DFT results

BaMg3Se4 (Pm-3m) by PET-OMAD-S (machine-learned potential) -> mean atomic volume 25.4 Å3/atom
Ruddlesden-Popper Ba₂ZrO₄ (I4/mmm) by GLLB-SC -> calculated direct gap Eg,dir 6.057 eV
In2Ga2PSb3 (P3m1), -0.8% uniaxial strain along [0001] by r²SCAN -> strain averaged over the two transverse directions 0.173 %
Cd2HgZn3O6 (P3m1) by MACE-MPA-0 (machine-learned potential) -> mean atomic volume 14.8 Å3/atom
1T-palladium disulfide by vdW-DF2 (remark: without LO-TO splitting) -> highest optical phonon frequency at Γ 296 cm^-1; vs measured: PdS2 (Pbca): highest zone-centre phonon 482 cm⁻¹ (film, 10 nm, polarized Raman)
tetragonal CuRh₃ intermetallic (P4/mmm) by PET-OMat-S (machine-learned potential) (remark: without LO-TO splitting) -> highest optical phonon frequency at Γ 242 cm^-1
cubic Ba₃PCl₃ (Pm3̄m) by r²SCAN -> electron effective mass m* 0.44 m₀
orthorhombic HfZr₂TiN₄ (hafnium zirconium titanium nitride) (Pmmm) by AM05 (remark: doubtful: it includes the strain energy of another functional's geometry) -> formation energy -2.01 eV/atom
trigonal CdZn₂Se₃ (cadmium zinc selenide) (P3m1), at 4.5 GPa by HSE06 (remark: without LO-TO splitting) -> highest optical phonon frequency at Γ 248 cm^-1
ilmenite-type ZnTiO3 (R-3), -1.2% biaxial strain in the (0001) plane by HSE06 -> calculated direct gap Eg,dir 4.796 eV; vs measured: unstrained ZnTiO3 (R-3): band gap 3.06 eV
NaSeO4 (P-1) by LDA -> mean atomic volume 13.4 Å3/atom
monoclinic TiVMoTe₆ (titanium vanadium molybdenum telluride) (Cm) by rVV10 (remark: doubtful: the cell and its end members may not have kept one structure) -> alloy formation enthalpy from the C2/m parent compounds V₂MoTe₆ and Ti₂MoTe₆ 3.892 meV per atom
hexagonal Mg₅HgO₆ (magnesium mercury oxide) (P6̄m2) by GGA-PBEsol (remark: without LO-TO splitting) -> highest optical phonon frequency at Γ 620 cm^-1
tetragonal magnesium selenide (MgSe) (P4₂/mnm), +2.25% shear strain between [001] and [110] by r²SCAN -> average nearest-neighbour interatomic distance 2.550 Å, minimum first-shell coordination distance d_min of Mg 2.547 Å, maximum first-shell bond length around magnesium 2.590 Å
beta-indium monoselenide, -0.5% uniaxial strain along [11-20] by r2SCAN+D3(BJ) -> mean atomic volume 29.6 Å3/atom
triclinic Ag₂HgBr₂I₂ (P1) by GFN1-xTB (tight binding) -> lowest optical-branch frequency at the BZ center (negative for an imaginary mode) 37.67 cm^-1
Si2Te3 (R-3m) by r2SCAN+rVV10 -> ρ 5.581 g/cm3, average nearest-neighbour interatomic distance 2.737 Å, lattice parameter a 3.900 Å, lattice constant c 29.74 Å, average Si-site bond length (6 nearest neighbors) 2.782 Å; vs measured: Si2Te3 (hexagonal, P-31c): density 4.5 g/cm³
In3GaP2Sb2 (C2/m) by PET-OMat-S (machine-learned potential) -> polycrystalline shear modulus in the Voigt-Reuss-Hill approximation 21.52 GPa, polycrystalline Young's modulus (Hill) 56.82 GPa, Voigt-Reuss-Hill Poisson ratio ν_VRH 0.320, polycrystalline longitudinal sound velocity 3.600 km s⁻¹, shear sound speed (polycrystalline) 1.853 km s⁻¹, Debye temperature (elastic) 214.7 K
Sc2ZrPdCu2Al3 (Amm2) by vdW-DF3-opt2 -> formation energy -0.60 eV/atom
tetragonal Zn₂InGa intermetallic (P4/mmm) by LDA -> mean atomic volume 17.3 Å3/atom
trigonal CaMg₂BiAs (calcium magnesium bismuth arsenide) (P3m1) by HSE06 -> calculated energy gap 1.18 eV
B2CO (I-42d) by HSE06 -> calculated energy gap 4.22 eV
monoclinic CaAgO₂ (calcium silver oxide) (C2/m) by BEEF-vdW -> mean atomic volume 14.1 Å3/atom
trigonal Cu₄SSeTe₂ (P3m1), +3% biaxial strain in the (10-10) plane, other dimensions held by PBEsol+D3(BJ) -> density of states within about 0.2 eV of the Fermi energy 0.811 states/eV per atom
orthorhombic Ta₃Nb₅Au₂ intermetallic (Amm2), at 2 GPa by r²SCAN -> density of states within about 0.2 eV of the Fermi energy 0.878 states/eV per atom
Ba5Sb2OS (P4/mmm) by GGA-PBEsol -> formation energy -1.64 eV/atom
trigonal AlGa₃N₂As₂ (P3m1) by HSE06 -> lowest optical-branch frequency at the BZ center (negative for an imaginary mode) 53.75 cm^-1
tetragonal dizirconium silicide (Zr₂Si) (I4/mcm) by HSE06 -> density of states within about 0.4 eV of the Fermi energy 0.354 states/eV per atom, highest phonon frequency at q = 0 for the cell used in the calculation 338.3 cm^-1
IrSnSe (P21/c) by GGA-PBEsol -> orientationally averaged effective hole mass (harmonic average) 0.322 m₀, polycrystalline shear modulus in the Voigt-Reuss-Hill approximation 76.92 GPa, polycrystalline Young's modulus (Hill) 193.9 GPa, Voigt-Reuss-Hill Poisson ratio ν_VRH 0.260, polycrystalline longitudinal sound velocity 4.693 km s⁻¹
tetragonal Mo₄Cr intermetallic (I4/m) by SevenNet-l3i5 (machine-learned potential) -> mean atomic volume 15.1 Å3/atom
monoclinic Ge₅SSeTe₃ (Cm) by PET-OMAD-S (machine-learned potential) (remark: without LO-TO splitting) -> highest optical phonon frequency at Γ 231 cm^-1
LaPt2Ga (R-3m) by PET-OMAD-S (machine-learned potential) -> mean atomic volume 20.6 Å3/atom